DFT results

LDA run on Cu3ScMg2 [P4/mmm, No. 123] (remark: doubtful: it includes the strain energy of another functional's geometry) finished: formation energy = -0.10 eV atom⁻¹
PET-OMat-S (machine-learned potential) run on AlAg2Pd2 [I4/mmm, No. 139], shear strain of +3% between the [100] and [001] directions finished: minimum optical phonon frequency ω_min at the Γ point (imaginary modes negative) = 77.81 cm^-1
M06-SX run on C49 HfSi2 finished: calculated band gap = 0.00 eV [experiment: band gap = 0 eV (metallic, no gap)]
PBEsol run on WAlO4 [Cmmm, No. 65] finished: Debye temperature (elastic) = 666.4 K
PBEsol run on NiRu [P4/mmm] finished: formation energy = 0.16 eV atom⁻¹
HSE06 run on ZrMg2N2 [P-3m1, No. 164], uniaxial [0001] strain of -3%, laterally clamped finished: electronic DOS in a window of about ±0.2 eV centered on the Fermi energy = 0.163 states/eV per atom, total energy per atom referenced to zero strain = 9.684 meV per atom, uniaxial normal stress (compression negative) = -7.733 GPa
LDA run on VB2 [R-3m, No. 166] finished: cell volume per atom = 8.5 Å^3/atom [experiment: VB2 (P6/mmm): volume = 7.82 Å³/atom (diffraction)]
PET-OMat-S+D3(BJ) (machine-learned potential) run on V2SrBa2O8 [R-3m, No. 166] finished: cell volume per atom = 15.8 Å^3/atom
r2SCAN run on MoTa7 [Cmmm, No. 65], -2.4% isotropic strain within the (010) plane finished: minimum optical phonon frequency ω_min at the Γ point (imaginary modes negative) = 96.84 cm^-1
MACE-MPA-0 (machine-learned potential) run on AlInAg2Zn2Zr2 [P-4m2, No. 115] (remark: without LO-TO splitting) finished: ω_max(Γ) = 238 cm^-1
LAK run on Ba4Si3O10 [I4/mmm, No. 139] finished: calculated band gap = 3.19 eV
optB88-vdW run on NbVP2 [Pmc21, No. 26] finished: electronic DOS in a window of about ±0.2 eV centered on the Fermi energy = 0.529 states/eV per atom